Calculated properties

r2SCAN+rVV10 gives Ta2BSe2 in R-3m a volume of 17.8 Å³/atom.
r²SCAN gives ThAg2Cd in Fm-3m a volume of 22.5 Å³/atom.
HSE gives monoclinic SrMgSn$_{2}$O$_{6}$ in C2/m a volume of 15.0 Å³/atom.
r2SCAN+rVV10 predicts that tetragonal KGaH$_{4}$ in I4$_{1}$/amd has a volume of 14.3 Å³/atom. Measurements on KGaH4 (Pnma) find a volume of 15.26 Å³/atom (diffraction).
r²SCAN predicts that trigonal KSbTeO$_{6}$ in P312 has a volume of 15.9 Å³/atom.
r²SCAN gives ThSi in Fm-3m a volume of 27.7 Å³/atom. In experiments on ThSi (Pnma), the volume is 24.08 Å³/atom (diffraction).
r2SCAN+rVV10 gives cubic LaTcN$_{3}$ in Pm$\bar{3}$m a volume of 12.1 Å³/atom.
r2SCAN+D4 gives trigonal LaGaGeI in P$\bar{3}$m1 a volume of 29.8 Å³/atom.
r²SCAN gives cubic Pd$_{2}$MnSn in Fm$\bar{3}$m a volume of 16.3 Å³/atom. Measurements on it find a volume of 16.25 Å³/atom (diffraction).
r²SCAN gives tetragonal YAsS in P4/nmm a volume of 20.7 Å³/atom.
r²SCAN predicts that L11 PtCu in R-3m has a volume of 13.6 Å³/atom.
r2SCAN+rVV10 predicts that monoclinic KGe$_{5}$As$_{5}$P$_{2}$ in C2/m has a volume of 24.0 Å³/atom.
r²SCAN predicts that orthorhombic LiCaSi in Immm has a volume of 21.5 Å³/atom.
GGA-PBEsol gives monoclinic Be(OH)F in Cc a volume of 8.7 Å³/atom.
r2SCAN+rVV10 gives orthorhombic Cs$_{2}$PbBi$_{2}$ in Ibam a volume of 50.1 Å³/atom.
HSE gives rhombohedral CaHgSn$_{2}$O$_{6}$ in R3 a volume of 13.7 Å³/atom.